PBE+D3 run on inverse spinel diiron nickel tetraoxide in Imma (remark: D3 may have made this false) finished: bulk modulus = 183 GPa [observed: NiFe2O4 (Fd-3m): bulk modulus 187.7 GPa (polycrystal, 298 K, adiabatic)]
DFT (r2SCAN) run on InNaSe2 in R-3m finished: theoretical band gap = 1.5 eV
DFT-PBEsol run on Ga2EuSe4 in Fddd finished: formation energy = -1.0 eV/atom
DFT-PBEsol run on cubic caesium lead chloride finished: formation energy = -1.5 eV/atom
DFT-PBE run on hexagonal WC in P-6m2 finished: volume = 11 Å³/atom [observed: volume 10.38 Å³/atom (diffraction)]
OFR2 run on LuN (lutetium(III) nitride) in Fm-3m finished: volume = 13 Å³/atom [observed: volume 13.53 Å³/atom (diffraction)]
hybrid DFT (HSE06) run on olivine-type Cd2GeO4 in Pnma finished: theoretical band gap = 2.8 eV [observed: optical gap 3.15 eV (taken as an indirect transition, at an unstated temperature, from photoelectrolysis spectra)]
r2SCAN+rVV10 with independent particles and r2SCAN+rVV10's gap run on BiTeI (bismuth tellurium iodide) in P3m1, structure relaxed with r2SCAN+rVV10 finished: electronic permittivity = 11.9 [observed: electronic permittivity 19 (in the basal plane)]
revPBE run on scheelite-type sodium metaperiodate finished: lattice constant a = 5.561 Å, lattice constant c = 12.913 Å [observed: a = 5.32, c = 11.93 Å (scheelite type)]
HSE06, corrected for spin-orbit coupling run on KV2O13I3 in Ima2 finished: formation energy = -1.1 eV/atom
revPBE+D3 run on Zn2CaP2 in P-3m1 finished: formation energy = -0.7 eV/atom
DD-r2SCANH with spin-orbit coupling run on BiSeI (bismuth selenide iodide) in Pnma, structure relaxed with r2SCAN+rVV10 finished: theoretical band gap = 1.5 eV [observed: band gap 1.32 eV (SbSI type)]